| Compound | Symmetry | Case | Method | Remark | Result | lab value |
|---|---|---|---|---|---|---|
| SnCsClI$_{2}$ | Pmmm, #47 | uniaxial [010] strain of -1% | PBE+D3(BJ) | - | volume 41.4 Å³ per atom | - |
| face-centered cubic Pt | - | - | PBE | - | elastic constant C44 65.71 GPa; Poisson's ratio (Hill average) 0.396; longitudinal speed of sound in a polycrystal 3.925 km/s; transverse speed of sound in a polycrystal 1.631 km/s; elastic Debye temperature 219.8 K | C44 = 76.5 GPa (fcc), Poisson's ratio = 0.39 (298 K, annealed), longitudinal speed of sound = 3.96 km/s (298 K), transverse speed of sound = 1.67 km/s (298 K), Debye temperature = 230 K (approximate value) |
| MnRhAsBi | P3m1, #156 | - | PET-OMat-S (machine-learned potential) | - | formation energy -0.09 eV per atom | - |
| TiSiC$_{2}$ | P3m1, #156 | - | PET-MAD-S 1.6 (machine-learned potential) | - | formation energy -0.27 eV per atom | - |
| Zr$_{2}$VY | P3m1, #156 | - | MACE-MPA-0 (machine-learned potential) | - | volume 22.7 Å³ per atom | - |
| wurtzite InAs | - | biaxially strained by +1% in the (0001) plane | PBEsol | - | lowest optical phonon at the zone centre (negative if imaginary) 38.28 cm⁻¹ | - |
| HgCdSe$_{2}$ | Pmn2$_{1}$, #31 | - | PET-MAD-S 1.6 (machine-learned potential) | - | bulk modulus 47 GPa | - |
| dhcp Co | P63/mmc | - | PBEsol | without LO-TO splitting | highest zone-center phonon 256 cm⁻¹ | - |
| Al$_{2}$NiCo | P3m1, #156 | - | MACE-MPA-0 (machine-learned potential) | - | bulk modulus 144 GPa | - |
| Pb$_{2}$SbNbO$_{6}$ | Amm2, #38 | biaxially strained by -1.2% in the (001) plane | HSE06@PBE | - | calculated band gap 0.45 eV | - |
| GaInNAs | Pm, #6 | uniaxial [010] strain of +0.5% | r2SCAN+rVV10 | - | calculated band gap 0.00 eV | - |
| zinc blende ZnS | - | biaxially strained by +1% in the (111) plane | WC | - | lowest optical phonon at the zone centre (negative if imaginary) 274.8 cm⁻¹ | - |
| double perovskite MoMgSr$_{2}$O$_{6}$ | I4/m, #87 | uniaxial [100] strain of +2.4% | PBEsol | - | lattice constant c 7.891 Å; density 5.277 g/cm³; mean distance to the nearest neighbour 2.060 Å; shortest distance from Mo to its first shell of neighbours 1.910 Å; longest distance from Mo to its first shell of neighbours 1.921 Å; mean transverse strain -0.549 % | unstrained MoMgSr2O6 (I4/m): a = 5.571, c = 7.923 Å (298 K, neutron powder diffraction) |
| WSTe | - | 2D sheet | PBE | - | mean in-plane Young's modulus of the sheet 112.0 N/m | - |
| ZrSiN$_{2}$O | Cm, #8 | - | MACE-MPA-0 (machine-learned potential) | - | bulk modulus 87 GPa | - |
| ZnCaSeTe | R3m, #160 | - | PBEsol | - | formation energy -0.97 eV per atom | - |
| A7 Sb | - | biaxially strained by -1% in the (0001) plane | RPBE | doubtful: the k-mesh, or the interpolation on it, may be too coarse | density of states within about 0.2 eV of the Fermi level 0.090 states/eV per atom | - |
| InHg$_{6}$Mn$_{4}$Ba$_{3}$ | Immm, #71 | - | PBE | - | formation energy -0.01 eV per atom | - |
| GeZn$_{2}$O$_{3}$ | Cm, #8 | - | PBEsol | - | mean distance from the Ge site to its 4 nearest neighbours 2.222 Å | - |
| Sn4S7Se | P3m1 | - | SevenNet-l3i5+D3(BJ) (machine-learned potential) | - | elastic constant C44 7.66 GPa; Poisson's ratio (Hill average) 0.272 | - |
| TaTi3Si4 | Pmmm | - | PET-OMAD-S (machine-learned potential) | - | lowest optical phonon at the zone centre (negative if imaginary) -41.11 cm⁻¹ | - |
| HfO2 | P42/nmc | +1.5% biaxial strain in the (001) plane | PBE | without LO-TO splitting | highest zone-center phonon 628 cm⁻¹ | unstrained HfO2 (P21/c): highest zone-centre phonon = 773 cm⁻¹ (Raman scattering) |
| Ta$_{3}$SbO$_{10}$ | P4mm, #99 | - | r2SCAN | doubtful: it includes the strain energy of another functional's geometry | formation energy -2.51 eV per atom | - |
| Au | I4/mmm, #139 | - | PET-OMat-S (machine-learned potential) | doubtful: it relaxed to a cell whose proportions differ from the given one's by over 8% | shear modulus (Hill average) 13.19 GPa; Young's modulus (Hill average) 38.35 GPa; elastic constant C11 137.7 GPa; elastic constant C12 137.0 GPa; elastic constant C13 139.2 GPa; elastic constant C33 147.2 GPa | Au (Fm-3m): Young's modulus = 79 GPa; Au (fcc, Fm-3m): shear modulus = 28 GPa (293 K) |